{"formula": "wurtzite CdS", "sg": "P63mc", "case": "-0.75% biaxial strain in the (0001) plane", "lab value": "unstrained CdS (hexagonal, P63mc): band gap = 2.42 eV", "xc": "HSE06", "calculated electronic band gap [eV]": 2.1}
{"formula": "CaCu3Ti4O12", "sg": "Im-3", "lab value": "volume = 10.15 Å³/atom (diffraction)", "xc": "GGA-PBE", "average volume per atom [Å^3/atom]": 10}
{"formula": "KLaSn₂O₆", "sg": "P4/mmm", "xc": "GGA-PBE", "crystallographic density D_x [g/cm^3]": 6.128, "mean NN distance [Å]": 2.210, "a-axis length [Å]": 4.095, "cell length c [Å]": 8.263, "average of the 12 shortest interatomic distances from the K site [Å]": 3.041}
{"formula": "In2AuP3", "sg": "P3m1", "xc": "LDA", "calculated electronic band gap [eV]": 0.0}
{"formula": "zirconium mononitride", "sg": "P6₃/mmc", "case": "-1.6% (0001) biaxial strain", "xc": "r²SCAN", "remark": "without LO-TO splitting", "top zone-centre optical mode [cm-1]": 624}
{"formula": "Ta₅VN₆", "sg": "P6̄", "xc": "r²SCAN", "average volume per atom [Å^3/atom]": 11}
{"formula": "Zn₂HfSnO₆", "sg": "R3", "xc": "SevenNet-l3i5+D3(BJ) (machine-learned potential)", "E_f [eV per atom]": -2.1}
{"formula": "TaVN2", "sg": "P3m1", "case": "at 4.5 GPa", "xc": "GGA-PBEsol", "a-axis length [Å]": 3.035, "cell length c [Å]": 5.716, "crystallographic density D_x [g/cm^3]": 9.463, "mean NN distance [Å]": 1.884, "shortest Ta–neighbor distance in the first coordination shell [Å]": 1.986, "longest Ta–X distance (X = first-shell neighbor) [Å]": 2.096}